NF3 (trifluoramine) (I-43m) by HSE06 hybrid DFT => computed minimum direct band gap 8.79 eV
SiP (silicon monophosphide) (Cm) by r2SCAN meta-GGA => computed minimum direct band gap 1.29 eV [expt.: SiP (Cmc21): band gap 1.71 eV]